* Al-Cu compound AlCu (space group P4/mmm): DFT-r2SCAN (remark: without LO-TO splitting) ω_max(Γ) 270 1/cm
* BiSbTe3 (space group R3m): PBE+D3(BJ) (remark: without LO-TO splitting) ω_max(Γ) 159 1/cm; vs expt.: BiSbTe3 (alloy, R-3m): highest zone-centre phonon = 155.5 cm⁻¹ (Raman)
* sodium cadmium silicide (Na2CdSi) (space group F-43m): DFT (LDA) (remark: doubtful; without LO-TO splitting) ω_max(Γ) 234 1/cm
* CuPt-ordered InGaAs2 (space group R3m), -1% biaxial strain in the (0001) plane: PET-OMAD-S (machine-learned potential) (remark: without LO-TO splitting) ω_max(Γ) 242 1/cm
* rock-salt TaC (space group Fm-3m): PW91 (remark: without LO-TO splitting) ω_max(Γ) 538 1/cm
* GeWO5 (space group Pmma): CHGNet 0.3.0 (machine-learned potential) (remark: without LO-TO splitting) ω_max(Γ) 747 1/cm
* PbSb2O6-type CaSb2O6: DFT-r2SCAN (remark: without LO-TO splitting) ω_max(Γ) 665 1/cm
* cadmium tin telluride (Cd3SnTe4) (space group Pm-3m): DFT-PBEsol (remark: without LO-TO splitting) ω_max(Γ) 123 1/cm
* Li-Cu compound LiCu2 (space group P-3m1): DFT-r2SCAN (remark: without LO-TO splitting) ω_max(Γ) 396 1/cm
* titanium vanadium ruthenium oxide (TiV2RuO6) (space group R3): PET-OMat-S (machine-learned potential) (remark: without LO-TO splitting) ω_max(Γ) 612 1/cm
* hafnium zirconium oxide (HfZrO4) (space group R-3m), at p = 6 GPa: DFT-PBEsol (remark: without LO-TO splitting) ω_max(Γ) 607 1/cm
* yttrium indium gallium nitride (YIn3Ga2N6) (space group P3m1): MACE-MPA-0 (machine-learned potential) (remark: without LO-TO splitting) ω_max(Γ) 533 1/cm
* SiGe3 (space group P-4m2), +3.6% biaxial strain in the (001) plane, other dimensions held: SevenNet-l3i5 (machine-learned potential) (remark: without LO-TO splitting) ω_max(Γ) 314 1/cm
* KTl2AsO4 (space group I-42m): DFT-PBEsol (remark: without LO-TO splitting) ω_max(Γ) 747 1/cm
* tetragonal PbTiO3 (space group P4mm): WC (remark: without LO-TO splitting) ω_max(Γ) 581 1/cm; vs expt.: highest zone-centre phonon = 794 cm⁻¹ (tetragonal, single crystal, A1(LO3) mode, Raman)
* Pb3C2Ge (space group P3m1): PET-OMAD-S (machine-learned potential) (remark: without LO-TO splitting) ω_max(Γ) 476 1/cm
* Cd2SSe (space group P-4m2): rev-vdW-DF2 (remark: without LO-TO splitting) ω_max(Γ) 241 1/cm
* TiMo3Ru4 (space group Cmmm): PET-OMat-S (machine-learned potential) (remark: without LO-TO splitting) ω_max(Γ) 278 1/cm
* Ni-Cu-Al compound NiCuAl2 (space group P4/mmm): DFT (LDA) (remark: without LO-TO splitting) ω_max(Γ) 368 1/cm
* marcasite-type RuAs2, (001) in-plane biaxial strain of +2.4%, no out-of-plane cell relaxation: MACE-MPA-0 (machine-learned potential) (remark: without LO-TO splitting) ω_max(Γ) 230 1/cm
* calcium zinc phosphide (Ca2ZnP2) (space group I4/mmm): DFT-PBEsol (remark: without LO-TO splitting) ω_max(Γ) 420 1/cm
* lanthanum iron tin sulfide (La2FeSnS6) (space group Fm-3m): MACE-MPA-0 (machine-learned potential) (remark: without LO-TO splitting) ω_max(Γ) 329 1/cm
* Pd-Ru-Os compound PdRuOs4 (space group Cmme): MACE-MPA-0 (machine-learned potential) (remark: without LO-TO splitting) ω_max(Γ) 185 1/cm
* BaGeF6 (space group R-3m), (0001)-plane biaxial strain: +1.6%: MACE-MPA-0 (machine-learned potential) (remark: without LO-TO splitting) ω_max(Γ) 575 1/cm